Calculated properties

crystal & symmetry & case & theory & remark & result & measured \\
\hline
ordered In0.5Ga0.5AlO3 & R3m & - & N12 & doubtful & orientationally averaged effective hole mass (harmonic average) 1.882 m_e & - \\
ordered Cs0.5Rb0.5HBr2 & I422 & - & PBEsol+D3 & - & E_form -1.3 eV/atom & - \\
ordered GaP0.25As0.5Sb0.25 & Amm2 & - & PBE0 & - & calculated direct band gap 1.147 eV & - \\
A15 Nb3Sn & Pm-3n & -1% uniaxial strain along [111] & PBEsol & - & lowest ω_opt(Γ) (< 0 if imaginary) 78.49 cm⁻¹ & - \\
zirconium iridium arsenide (ZrIr2As2) & I4/mmm & - & TPSS & doubtful: it includes the strain energy of another functional's geometry & E_form -0.2 eV/atom & - \\
Zr-Ti-Cu-In compound ZrTiCuIn & P4mm & - & PBEsol & - & DOS within ~0.2 eV of EF 0.860 states/eV per atom; Voigt–Reuss–Hill shear modulus 46.85 GPa; isotropic Young's modulus in the Voigt–Reuss–Hill (VRH) scheme 124.2 GPa; elastic tensor component C11 164.1 GPa; elastic tensor component C12 80.41 GPa; elastic tensor component C13 106.4 GPa & - \\
GaS & R-3m & -1% uniaxial strain along [0001] & r²SCAN+D3(BJ) & - & calculated direct band gap 2.019 eV & GaS (3-layer polytype, R-3m): band gap = 2.55 eV (film, room-temperature photoluminescence) \\
Ba2ZnO2ClBr & I4mm & - & HISS & - & calculated band gap 3.7 eV & - \\
ordered Zr0.5Hf0.5S1.5Te0.5 & P3m1 & - & rVV10 & - & volume per atom 25 A^3/atom & - \\
TiTa2Nb3 & P4/mmm & -3% uniaxial strain along [110] & r2SCAN & without LO-TO splitting & highest optical phonon frequency at Γ 216 cm⁻¹ & - \\
Cu3As & Pm-3m & - & HSE06 & - & mass density 4.550 g/cm^3; average nearest-neighbor distance 2.297 angstrom; lattice parameter a 4.593 angstrom; avg. NN distance at the As site (6 neighbors) 2.297 angstrom & Cu3As (hexagonal): density = 8 g/cm³ \\
Ca-Zr-Ir compound CaZrIr2 & P4/mmm & - & SevenNet-l3i5 (machine-learned potential) & without LO-TO splitting & highest optical phonon frequency at Γ 231 cm⁻¹ & - \\
BeZn2SeTe2 & P6_3mc & - & r2SCAN & without LO-TO splitting & highest optical phonon frequency at Γ 515 cm⁻¹ & - \\
magnesium zirconium silicide (MgZr2Si) & P4/mmm & - & HSE06 & - & lowest ω_opt(Γ) (< 0 if imaginary) 171.7 cm⁻¹ & - \\
Lu2Hf2O5Se2 & I4/mmm & - & PBEsol & - & bulk modulus B0 132 GPa & - \\
zinc-blende BP & - & +2% [110] uniaxial strain & r2SCAN & - & mass density 2.927 g/cm^3; average nearest-neighbor distance 1.965 angstrom; shortest B–X distance (X in the first shell) 1.965 angstrom; largest B–ligand distance in the first coordination shell 1.984 angstrom; mean transverse normal strain -0.215 % & unstrained BP (cubic, F-43m): density = 2.97 g/cm³ (theoretical density) \\
ordered Mg0.8Zn0.2O & R3m & - & r²SCAN+D4 & - & calculated band gap 2.7 eV & - \\
Au2B & Pnnm & - & PBEsol & - & mass density 14.84 g/cm^3; average nearest-neighbor distance 2.152 angstrom; lattice parameter a 4.979 angstrom; cell length b 5.026 angstrom; c 3.619 angstrom; avg. NN distance at the Au site (3 neighbors) 2.237 angstrom & - \\
rubidium barium thallium iodide (RbBa2TlI6) & R3 & - & vdW-DF2 & - & volume per atom 57 A^3/atom & - \\
zinc tin oxide (Zn3SnO) & Pm-3m & - & PET-OMat-S (machine-learned potential) & - & lowest ω_opt(Γ) (< 0 if imaginary) -121.3 cm⁻¹ & - \\
lithium scandium sulfide (LiScS2) & P-3m1 & - & PBEsol & - & E_form -1.8 eV/atom & - \\
lanthanum copper silver germanide (La2CuAgGe2) & P-6m2 & - & PBEsol & - & bulk modulus B0 82 GPa & - \\
Hf-Zr-Ga compound HfZrGa & P4/nmm & - & HSEsol & - & volume per atom 20 A^3/atom & - \\
beta-cristobalite-type GeO2 & I-42d & +1.2% uniaxial strain along [001] & HSE06 & - & calculated band gap 5.8 eV & unstrained GeO2 (amorphous): optical gap = 5.63 eV \\
VZrCN & R-3m & - & PBEsol & - & lowest ω_opt(Γ) (< 0 if imaginary) 99.17 cm⁻¹ & - \\
Nb-Zn compound NbZn & P4/mmm & - & r2SCAN & - & DOS within ~0.2 eV of EF 0.428 states/eV per atom; average band velocity magnitude at EF 6.400 10⁵ m/s; Drude plasma energy ħω_p averaged over directions 5.777 eV; free-carrier plasma energy in the ab plane 6.647 eV; Drude ħω_p (c-axis component) 3.428 eV; bulk resistivity × MFP, directional mean 10.40 10⁻¹⁶ Ω m² & - \\
Fe-Pd-Al compound FePdAl2 & P4/mmm & - & MACE-MPA-0 (machine-learned potential) & - & E_form -0.6 eV/atom & - \\
IrPd3 & I4/mmm & - & LDA+SOC & - & DOS within ~0.2 eV of EF 1.468 states/eV per atom; average band velocity magnitude at EF 2.298 10⁵ m/s & - \\
sodium yttrium bismuth oxide (Na2YBiO4) & P2/m & - & HSE12 & - & lowest ω_opt(Γ) (< 0 if imaginary) -57.71 cm⁻¹ & - \\
ordered Mg0.5Zn0.5Zr2 & P4/mmm & - & PBEsol & - & bulk modulus B0 63 GPa & - \\
ruthenium germanide (Ru3Ge2) & P-3m1 & - & GAM & - & calculated band gap 0.0 eV & - \\
ordered CaHf0.5Zr0.5P2 & P2/m & - & PET-MAD-S 1.6 (machine-learned potential) & - & Voigt–Reuss–Hill shear modulus 58.80 GPa; isotropic Young's modulus in the Voigt–Reuss–Hill (VRH) scheme 143.0 GPa; maximum phonon frequency at Γ (simulation cell) 336.7 cm⁻¹; Poisson's ratio (Hill) 0.216; isotropic aggregate VP 5.907 km/s; transverse elastic wave velocity in the polycrystal 3.554 km/s & - \\